{"compound": "hexagonal WC", "space_group": "P-6m2", "method": "DFT-PBEsol", "cell volume per atom [Å³ per atom]": 10.3, "lab value": "volume 10.32 Å³/atom (diffraction)"}
{"compound": "cubic LiCu3TiSe4", "space_group": "P-43m", "method": "PET-MAD-S 1.6 (machine-learned potential)", "formation enthalpy [eV per atom]": -0.83}
{"compound": "tetragonal GaWO4F", "space_group": "P4/nmm", "method": "DFT-HSE06", "cell volume per atom [Å³ per atom]": 13.3}
{"compound": "orthorhombic YHfAg4", "space_group": "Cmmm", "method": "DFT-r2SCAN", "room-temperature resistivity [μΩ cm]": 19.1}
{"compound": "Bi2Sb4O8S", "space_group": "P-1", "method": "AM05", "electron effective mass m* [m_0]": 0.57}
{"compound": "titanium dioxide-B", "system": "uniaxial strain ε = -0.5% along [010]", "method": "DFT-PBEsol", "static dielectric constant": 30.9, "lab value": "unstrained TiO2 (phase not stated): static permittivity 100 (same at 1 MHz)"}
{"compound": "hexagonal CdHgO2", "space_group": "P63/mmc", "method": "MACE-MPA-0 (machine-learned potential)", "remark": "without LO-TO splitting", "highest Γ-point phonon frequency [1/cm]": 653}
{"compound": "hexagonal ScHf2B6", "space_group": "P6/mmm", "method": "PET-OMat-S (machine-learned potential)", "K0 [GPa]": 221}
{"compound": "tetragonal CoAg2Cu", "space_group": "P4/mmm", "method": "DFT-HSE06", "K0 [GPa]": 102}
{"compound": "rhombohedral LaIn4AgS8", "space_group": "R3m", "method": "PET-OMat-S (machine-learned potential)", "lowest zone-centre optic mode frequency (negative when imaginary) [1/cm]": 27.22}
{"compound": "WSn", "space_group": "P6/mmm", "system": "on the lattice of VSn", "method": "DFT-PBEsol", "ρ0λ along c [10⁻¹⁶ Ω m²]": 8.875}
{"compound": "trigonal SrAg2S2", "space_group": "P-3m1", "method": "HLE16", "directional harmonic mean hole mass ⟨1/mh*⟩⁻¹ [m_0]": 0.636}
{"compound": "cubic LiNbOsSn", "space_group": "F-43m", "method": "DFT-r2SCAN", "directional harmonic mean hole mass ⟨1/mh*⟩⁻¹ [m_0]": 0.479}
{"compound": "hexagonal Sc2SbS", "space_group": "P-6m2", "method": "DFT (LDA)", "elastic stiffness c13 [GPa]": 73.59, "elastic stiffness c33 [GPa]": 179.9, "elastic stiffness c44 [GPa]": 76.85, "Poisson's ratio νH in the Hill approximation": 0.255, "polycrystalline longitudinal sound velocity [km s⁻¹]": 5.668, "shear sound speed (polycrystalline) [km s⁻¹]": 3.250}
{"compound": "orthorhombic CdZn3SeTe3", "space_group": "Amm2", "method": "DFT (LDA)", "cell volume per atom [Å³ per atom]": 27.4}
{"compound": "CsRbV2N4", "space_group": "F-43m", "system": "-2% uniaxial strain along [110]", "method": "DFT-HSE06", "density ρ [g/cc]": 4.506, "mean nearest-neighbour (NN) spacing [Å]": 2.175, "shortest Cs–neighbor distance in the first coordination shell [Å]": 3.374, "distance from Cs to its farthest first-shell neighbor [Å]": 3.585, "strain averaged over the two transverse directions [%]": 0.643}